[HSE06+D3(BJ)] TiCu₂Te₃ in P2₁/m: volume per atom = 22.1 A^3/atom; vs measured: TiCu2Te3 (C2/m): volume = 22.98 Å³/atom (diffraction)
[GGA-PBEsol] AlWO₄ in C2/m, +2% biaxial strain parallel to (100): E_strain = 9.464 meV per atom, average of the two in-plane principal stresses (tension taken as positive) = 7.814 GPa
[MACE-MPA-0 (machine-learned potential)] BiDySr₂O₆ in Fm3̄m, external pressure of 4 GPa: volume per atom = 15.3 A^3/atom
[HSE] γ-tellurium dioxide, -2% uniaxial strain parallel to [001]: lowest photon energy hν with α ≥ 10 μm⁻¹ = 4.664 eV, reflectance at 589 nm = 11.86 %, real refractive index (589 nm) = 2.051, imaginary refractive index (589 nm) = 0.000, real refractive index (193 nm) = 2.162, imaginary refractive index (193 nm) = 0.964; vs measured: unstrained TeO2 (phase not stated): refractive index = 2.35 (visible)
[HSE] In2Al3AsP4 in R3m, -0.8% biaxial strain in the (0001) plane: volume per atom = 22.7 A^3/atom
[PET-MAD-S 1.6+D3(BJ) (machine-learned potential)] In3Al2P2As3 in Imm2: shear modulus (VRH average) = 32.95 GPa, polycrystalline Young's modulus (Hill) = 84.79 GPa, polycrystalline Poisson's ratio ν (Hill average) = 0.287, empirically estimated Vickers hardness = 4.975 GPa, polycrystalline longitudinal sound velocity = 4.889 km s⁻¹, S-wave velocity of the polycrystalline material = 2.674 km s⁻¹
[PET-OMat-S (machine-learned potential)] Co₂CrGe in P4/mmm, -1.6% biaxial strain parallel to (110): volume per atom = 11.7 A^3/atom
[MACE-MPA-0 (machine-learned potential)] ScICl in P1̄ (remark: doubtful: it includes the strain energy of another functional's geometry): total-energy difference E − E(ordered C2/m) = 0.638 meV per atom
[r2SCAN+D3(BJ)] C₄H₁₀N₂O₄ in P2₁2₁2₁, external pressure of 4 GPa: min. optical phonon freq. at Γ (imag. as negative) = 52.49 cm⁻¹
[r²SCAN] antifluorite magnesium germanide in Fm3̄m: volume per atom = 21.4 A^3/atom
[GGA-PBEsol] Ag₂RhSrF₈ in I4̄m2: volume per atom = 13.5 A^3/atom
[optB86b-vdW] Ag₄Hg in Immm (remark: doubtful: it includes the strain energy of another functional's geometry): ΔEf = 0.02 eV atom⁻¹
[AM05] CaPdSi in P21/c: density of states N(E) averaged over approximately EF ± 0.4 eV = 0.397 states/eV per atom
[PET-OMat-S+D3(BJ) (machine-learned potential)] HgBe₄Te₅ in I4̄m2: volume per atom = 24.1 A^3/atom
[RPA@r2SCAN] CuAu-ordered copper indium sulfide: ΔEf = -0.71 eV atom⁻¹; vs measured: CuInS2 (I-42d): formation enthalpy = -222 kJ/mol (give or take 0.034, from 902 to 1,110 K, by Knudsen-cell mass spectrometry)
[MS-PBEl] AuCu2GaS4 in I-42m, +2% biaxial strain in the (001) plane: reflectance at 589 nm = 4.703 %, real refractive index (589 nm) = 1.464, imaginary refractive index (589 nm) = 0.272, real refractive index (193 nm) = 2.147, imaginary refractive index (193 nm) = 1.376
[HSE] In₅Zn in Cmmm: density of states N(E) averaged over approximately EF ± 0.2 eV = 0.416 states/eV per atom
[rev-vdW-DF2] VMoW₂Te₈ in P3m1, +1.5% biaxial strain parallel to (0001): largest atomic spin magnetic moment = 0.822 μ_B, E_strain = 4.743 meV per atom, average of the two in-plane principal stresses (tension taken as positive) = 1.994 GPa
[r2SCANh] K2CdSnI6 in R3, +1% biaxial strain in the (0001) plane: theoretical VBM–CBM gap = 2.00 eV
[MACE-MPA-0 (machine-learned potential)] RuScNa₂O₆ in Fm3̄m (remark: without LO-TO splitting): highest-frequency Γ mode without LO–TO splitting = 786 cm⁻¹
[rev-vdW-DF2] ordered Ge₀.₂₅Sn₀.₇₅S₁.₇₅Te₀.₂₅ in P3m1, using the HfSn₃S₇Te cell parameters: density of states N(E) averaged over approximately EF ± 0.4 eV = 0.213 states/eV per atom
[PET-OMAD-S (machine-learned potential)] beta-ZrSi in Cmcm, +2.25% uniaxial strain along [100]: volume per atom = 17.5 A^3/atom; vs measured: unstrained ZrSi (Cmcm): volume = 17.49 Å³/atom (diffraction)
[MACE-MPA-0 (machine-learned potential)] Zn₃SnSe₃Te in R3m: C11 = 60.59 GPa, C12 = 32.55 GPa, C13 = 32.60 GPa, C33 = 77.38 GPa, C44 = -9.48 GPa
[WC] barium hexafluoronickelate(IV) in R3̄m (remark: doubtful: it includes the strain energy of another functional's geometry): ΔEf = -2.44 eV atom⁻¹
[GGA-PBEsol] TaLaP₂ in R3̄m: C13 = 99.98 GPa, C33 = 200.8 GPa, C44 = 110.5 GPa, polycrystalline Poisson's ratio ν (Hill average) = 0.275, polycrystalline longitudinal sound velocity = 5.234 km s⁻¹, S-wave velocity of the polycrystalline material = 2.916 km s⁻¹
[PET-OMat-S (machine-learned potential)] Cu3PS4 in I-42m (remark: without LO-TO splitting): highest-frequency Γ mode without LO–TO splitting = 442 cm⁻¹; vs measured: Cu3PS4 (Pmn21): highest zone-centre phonon = 539 cm⁻¹ (298 K, A' mode, IR and Raman)
[PET-OMat-S (machine-learned potential)] ordered W₀.₈Mo₀.₂N in P6̄m2: min. optical phonon freq. at Γ (imag. as negative) = 47.69 cm⁻¹
[SOGGA] Ir2CoPdSi2 in P3m1, -2% biaxial strain in the (0001) plane: density of states N(E) averaged over approximately EF ± 0.4 eV = 0.628 states/eV per atom, spin polarization ratio near the Fermi energy = -26.15 %, largest atomic spin magnetic moment = 1.114 μ_B, E_strain = 14.32 meV per atom, average of the two in-plane principal stresses (tension taken as positive) = -8.828 GPa
[PBEsol+DMFT] Co₅Y₂As₂ in P4/mmm, using the Y₂Co₅P₂ cell parameters: maximum PM-phase persistent d-shell moment = 0.562 μ_B, maximum instantaneous local moment of a d shell = 1.480 μ_B, quasi-particle mass in units of the bare band mass = 1.698
[GGA-PBEsol] Pd2GeS6 in C2/m (remark: doubtful: it includes the strain energy of another functional's geometry): ΔEf = -0.30 eV atom⁻¹
[DSH+SOC] NiPt₂Zr₃Ge₃ in P3m1: theoretical VBM–CBM gap = 0.85 eV
[GGA-PBEsol] Fe8Sn in I4/mmm: magnetization M = 2.00 μB/atom